DFT results

* BaZnO₂ in Pna2₁, (100) surface, d_slab = 9.5 Å: HISS computed band gap 3.3 eV
* SrCa₂O₃ in P3̄m1, (101̄0) surface, d_slab = 9.0 Å: sX-LDA computed smallest direct gap 1.417 eV
* Cs₂Rb₄Au₆SbAs₃ in Pm: N12 (remark: doubtful) hole effective mass (harmonic mean over directions) 0.582 m_0
* NbO in Pm3̄m, Er replacing Nb (ErNb), substituted fraction x = 1/12: GGA-PBEsol (remark: doubtful) energy of substitution -0.4 eV
* FeCoPt₂ in Pmmm, (110) surface, d_slab = 4.3 Å: GGA-PBEsol density of electronic states g(E) within roughly 0.2 eV on either side of the Fermi level 1.095 states/eV per atom, DOS spin polarization near E_F -50.44 %, maximum site-projected spin moment 3.059 μB
* Ag₂N₂C₂SO in Pm: rev-vdW-DF2 m_e* 0.76 m_0
* InSb₃S₆ in Cmc2₁, two-dimensional crystal, 2 monolayers: DFT-LDA conduction band minimum below the vacuum level 4.7 eV
* CrRh2Sn in I4/mmm, neutral Rh-on-Sn antisite, 32-atom cell: r²SCAN avg. 1NN radial relaxation around the defect (+ outward, − inward) -0.061 angstrom, largest displacement of a host atom 0.171 angstrom
* Na₂MoCl₄F₂ in C2/m: GGA-PBEsol formation energy from the elements -1.7 eV atom⁻¹
* MgRhCoSi in F4̄3m, (110) surface, d_slab = 8.2 Å: r²SCAN average nearest-neighbor distance ⟨d_NN⟩ 2.448 angstrom, film thickness (nucleus to nucleus) 7.161 angstrom, min. internuclear distance 2.399 angstrom
* LaYAsSb in R3m: r²SCAN a 4.374 angstrom, lattice constant c 21.56 angstrom, density ρ 5.920 g/cm³, average nearest-neighbor distance ⟨d_NN⟩ 3.042 angstrom, min. internuclear distance 2.993 angstrom
* Ga₃B₂P₅ in R3m, Zn replacing Ga (ZnGa) (site 3 of 3), substituted fraction x = 1/9: HSE computed E_LUMO − E_HOMO 0.000 eV
* Sc3BiSbTe in C2: GGA-PBEsol density of electronic states g(E) within roughly 0.4 eV on either side of the Fermi level 0.455 states/eV per atom, alloy formation enthalpy from the C2/c parent compounds Sc₃Sb₂Te and Sc₃Bi₂Te 0.119 meV atom⁻¹
* zinc-blende CdS: GGA-PBEsol average volume per atom 25 Å³ per atom; vs observed: volume = 24.81 Å³/atom (diffraction)
* MgZr₆Bi₂ in P31m, neutral Mg-on-Zr antisite defect (MgZr) (12-fold site), 27-atom cell, μ_i = μ_i(pure element): HSE (remark: doubtful: it includes the strain energy of another functional's geometry) energy of formation 0.4 eV
* Pd₃In in Pm3̄m, Sc replacing Pd (ScPd), substituted fraction x = 1/24: r²SCAN energy of substitution -2.3 eV